Computed values

Task: estimate the GGA-PBEsol result for Ti₃Nb₃C₄N₂ (P4mm, No. 99).
Answer: lowest Γ-point phonon frequency excluding acoustic modes (imaginary reported as negative) 112.9 cm-1

Task: estimate the PBEsol+SOC result for Mn2CoGa (F-43m).
Answer: theoretical band gap Eg 0.00 eV
As measured, it has a band gap of 0 eV (metallic, no gap).

Task: estimate the DFT-LDA result for MnAl₅ (P-62m, No. 189).
Answer: average volume per atom 13.7 Å^3/atom

Task: estimate the GGA-PBEsol result for Cs3F2Br (P-3m1).
Answer: theoretical band gap Eg 4.26 eV

Task: estimate the AM05 result for Au₃Pd (P6₃/mmc, No. 194).
Answer: electronic density of states near the Fermi level (within about 0.2 eV) 0.315 states/eV per atom

Task: estimate the r2SCAN+D3(BJ)-ATM result for Sr₂RuH₆ (Fm-3m, No. 225) ((001) in-plane biaxial strain of +2%).
Answer: strain energy 3.634 meV/atom and average in-plane stress (tensile positive) 2.363 GPa

Q: What does r2SCAN+SOC give for LaLuNSeF (C2/m)?
A: The average volume per atom is 20.4 Å^3/atom.

Q: What does rev-vdW-DF2 give for Sr₂GeS₄ (P2₁/m, No. 11) (remark: doubtful: it includes the strain energy of another functional's geometry)?
A: The formation enthalpy is -1.55 eV per atom.

Q: What does r²SCAN give for SrAs₂O₆ (P-31m, No. 162)?
A: The static k value is 9.6.

Task: estimate the DSH result for AlIn₃Ge₂S₂ (C2, No. 5).
Answer: theoretical band gap Eg 1.06 eV

Q: What does revTPSS give for SrLuSb (I4/mmm, No. 139) (remark: doubtful: it includes the strain energy of another functional's geometry)?
A: The formation enthalpy is -0.95 eV per atom.

Q: What does rev-vdW-DF2 give for Sb4Se3 (R-3m) (remark: without LO-TO splitting)?
A: The ω_max(Γ) is 186 cm-1.

Q: What does r²SCAN give for Sc₅Co₄Cu (P4/mmm, No. 123) (remark: doubtful: the cells may be in different spin or electronic states, so their differences needn't come from the stated change)?
A: The average distance from each atom to its closest neighbor is 2.693 Å and the unit-cell parameter a is 3.086 Å.

Q: What does mBEEF give for TaTiW₂ (Fm-3m, No. 225)?
A: The average volume per atom is 15.9 Å^3/atom.

Q: What does r2SCAN+rVV10 give for Ti₃ReNi₂ (P4/mmm, No. 123) (-3% [100] uniaxial strain)?
A: The electronic density of states near the Fermi level (within about 0.2 eV) is 0.971 states/eV per atom and the uniaxial normal stress (compression negative) is -6.523 GPa.

Task: estimate the vdW-DF3-opt1 result for InGeTe₂ (R-3m, No. 166) (-0.5% [1-100] uniaxial strain).
Answer: electronic density of states near the Fermi level (within about 0.2 eV) 0.429 states/eV per atom and Fermi velocity averaged over the Fermi surface 7.264 10⁵ m/s

Task: estimate the GGA-PBEsol result for Zr₄RuCu (P4/mmm, No. 123).
Answer: elastic tensor component C33 177.8 GPa, elastic tensor component C44 63.90 GPa, polarization-averaged intraband plasma energy 4.050 eV, ħω_p,ab 4.585 eV, intraband plasma frequency ωp (E ∥ c) 2.678 eV and ⟨ρλ⟩ (orientational average) 13.50 10⁻¹⁶ Ω m²

Task: estimate the HSEsol result for Ba2PtCuN (P4/mmm) (remark: without LO-TO splitting).
Answer: ω_max(Γ) 843 cm-1

Task: estimate the GGA-PBEsol result for Zr₂PtPdSi₂ (P-6m2, No. 187).
Answer: elastic tensor component C33 123.2 GPa, elastic tensor component C44 65.77 GPa, polarization-averaged intraband plasma energy 2.939 eV, ħω_p,ab 2.859 eV, intraband plasma frequency ωp (E ∥ c) 3.094 eV and ⟨ρλ⟩ (orientational average) 19.02 10⁻¹⁶ Ω m²

Task: estimate the PET-OMat-S (machine-learned potential) result for Ca₄BiSe₂I (I4/mmm, No. 139) (remark: without LO-TO splitting).
Answer: ω_max(Γ) 201 cm-1

Q: What does HSE06+D3(BJ) give for Sc2Si4O11 (P-1) (remark: doubtful)?
A: The harmonic mean of the directional hole effective masses is 5.429 m_0.

Q: What does r²SCAN give for Ta₃Nb₄ (I4/mmm, No. 139) ((001) in-plane biaxial strain of -0.8%)?
A: The average volume per atom is 17.9 Å^3/atom.

Task: estimate the r2SCAN+D3(BJ) result for AgSbAsF₁₂ (P1, No. 1) (remark: doubtful: two programs disagree under rVV10).
Answer: unit-cell parameter a 5.066 Å

Q: What does SevenNet-0 (machine-learned potential) give for HfAu₅Al (P4/mmm, No. 123) (remark: doubtful: it relaxed to a cell whose proportions differ from the given one's by over 8%)?
A: The elastic tensor component C44 is 13.83 GPa, the νH is 0.447, the longitudinal acoustic velocity (polycrystalline average) is 2.935 km/s, the vt (polycrystal) is 0.907 km/s and the elastic Debye temperature θD is 116.1 K.